Calculated properties

1. Sr3Ag2Sn2P4 (P-3m1), on the lattice of Sr3Ag2Zn2P4: r²SCAN density of states within about 0.4 eV of the Fermi energy 0.154 states/eV per atom
2. In4Sb3Se (I-42m): GGA-PBEsol heat of formation -0.10 eV/atom
3. NbBSe (R-3m), [1-100] axis strained by +1.5%, remaining dimensions unchanged: rVV10 density of states within about 0.2 eV of the Fermi energy 0.243 states/eV per atom, strain-induced change in total energy 2.756 meV atom⁻¹, uniaxial stress σ (positive in tension) 3.693 GPa
4. Pd3FeCu2 (P4/mmm): BLYP heat of formation -0.11 eV/atom
5. Ta3ZrW2 (P4/mmm), uniaxial strain ∥ [001]: +2%: r²SCAN unit-cell parameter a 3.237 Å, c-axis lattice parameter 10.39 Å, D_calc 15.28 g/cm3, average nearest-neighbour interatomic distance 2.813 Å, minimum first-shell coordination distance d_min of Ta 2.751 Å, maximum distance from Ta to its first-shell neighbors 3.237 Å
6. ordered MgS0.5Te0.5 (I-42d), external pressure of 1 GPa: PET-OMAD-S+D3(BJ) (machine-learned potential) average volume per atom 25.9 Å3/atom
7. Bi3O4Br (P4/mmm): r2SCAN+D4 effective mass of electrons 0.28 m_e
8. Sc6SbAs2Se3 (C2/m): HISS+SOC density of states within about 0.4 eV of the Fermi energy 0.333 states/eV per atom
9. ZrAg3 (P6_3/mmc): r²SCAN heat of formation 0.05 eV/atom
10. GaSb3As4 (P-3m1): DFT-LDA average volume per atom 23.0 Å3/atom
11. LiYPdGe (F-43m): PET-OMat-S (machine-learned potential) GH 36.16 GPa, E_VRH 95.41 GPa, C11 120.0 GPa, C12 71.99 GPa, C44 47.61 GPa, VRH Poisson's ratio 0.319
12. Ir4P4Te3S (R3): DFT-LDA heat of formation -0.59 eV/atom
13. MgSc2Zr (P4mm): DFT-LDA average volume per atom 21.9 Å3/atom
14. Nb2MoCo (P4/mmm), uniaxial strain ∥ [001]: +1.2%: DFT-LDA density of states within about 0.2 eV of the Fermi energy 1.000 states/eV per atom, mean Fermi speed 2.895 10⁵ m/s, largest single-site spin moment (m_max) 0.000 Bohr magnetons
15. Hf2Zr4TiVN4 (Imm2): r²SCAN average distance between V and its 3 nearest neighbours 2.053 Å
16. Ba6NaCd2In3 (Immm): HISS+SOC density of states within about 0.4 eV of the Fermi energy 0.704 states/eV per atom
17. In2Ga2S3Se (Cm): EV93 mean high-frequency relative permittivity 6.066, polarization-averaged long-wavelength refractive index 2.463
18. ordered Ta4Al0.5Ga0.5Ge (P422), (001) biaxial strain, ε = -2.4%: GGA-PBEsol average volume per atom 16.1 Å3/atom
19. ZrTiNbAu (Cmm2): PBEsol+DMFT largest long-lived d-shell local moment in the paramagnetic state 0.173 Bohr magnetons, maximum equal-time d-shell moment 1.761 Bohr magnetons, quasiparticle mass enhancement 1.119
20. MgZrAu2 (P6_3/mmc): PBEsol+SOC density of states within about 0.2 eV of the Fermi energy 0.460 states/eV per atom
21. ordered In0.5Ga0.5P0.5Sb0.5 (P3m1), +6.75% shear, axes [0001] and [1-100]: HSE calculated energy band gap 0.52 eV
22. CaGe2Zn2 (I4/mmm): r2SCAN+SOC average volume per atom 19.2 Å3/atom; vs measured: volume 19.23 Å³/atom (diffraction)
23. K2ScRuO6 (Fm-3m), lattice fixed to that of K2LaRuO6: r²SCAN density of states within about 0.2 eV of the Fermi energy 0.519 states/eV per atom
24. TiIrRhIn (I-4m2), +1% (001) biaxial strain, out-of-plane dimension fixed: DFT-LDA density of states within about 0.2 eV of the Fermi energy 0.306 states/eV per atom, mean Fermi speed 6.136 10⁵ m/s, strain-induced change in total energy 4.234 meV atom⁻¹, direction-averaged in-plane stress σip (positive for tension) 4.698 GPa